When Ba2B6O9(OH)4 (P21) is measured, the volume is 9.86 Å³/atom (296 K, diffraction). At the BLYP level, Ba$_{2}$B$_{6}$O$_{9}$(OH)$_{4}$ (P2$_{1}$) shows a volume per atom of 10.7 Å³ per atom.

Measurements on Ni2P (P-62m) find a volume of 11.17 Å³/atom (diffraction). According to r²SCAN-L, hexagonal dinickel phosphide has a volume per atom of 11.2 Å³ per atom.

According to r2SCAN, α-lithium iridate (C2/m) has a volume per atom of 9.0 Å³ per atom.

At the revPBE+D3 level, CeIr2 (Fd-3m) shows a volume per atom of 17.7 Å³ per atom.

Experimentally, CaTiSiO5 (C2/c) has a volume of 11.49 Å³/atom (diffraction). At the PBEsol level, titanite (calcium titanium silicate) (C2/c) shows a volume per atom of 11.4 Å³ per atom.

When TiRu (Pm-3m) is measured, the volume is 14.42 Å³/atom (diffraction). According to vdW-DF2, B2 TiRu (Pm$\bar{3}$m) has a volume per atom of 15.5 Å³ per atom.

In experiments on CsLu7S11 (Cmce), the volume is 25.13 Å³/atom (293 K, diffraction). According to r2SCAN, CsLu$_{7}$S$_{11}$ (Cmce) has a volume per atom of 25.4 Å³ per atom.

Experiment gives LaTe (Fm-3m) a volume of 32.91 Å³/atom (diffraction). According to PBE+D3, NaCl-type lanthanum monotelluride has a volume per atom of 32.8 Å³ per atom.